Simulation summary

Q: What does B3LYP give for O3-NaCoO2 (R-3m) (remark: doubtful: the step to a band edge, which was taken from another method's bands, may not hold here)?
A: The computed min. direct gap is 4.366 eV.

Experiment gives Mo0.5W0.5Se2 (monolayer, P63/mmc) an optical gap of 1.65 eV (monolayer, 12 K, photoluminescence).
Task: estimate the optB88-vdW result for WMoSe4 (C2/m) (-4.5% uniaxial strain along [010]).
Answer: computed electronic band gap 0.9 eV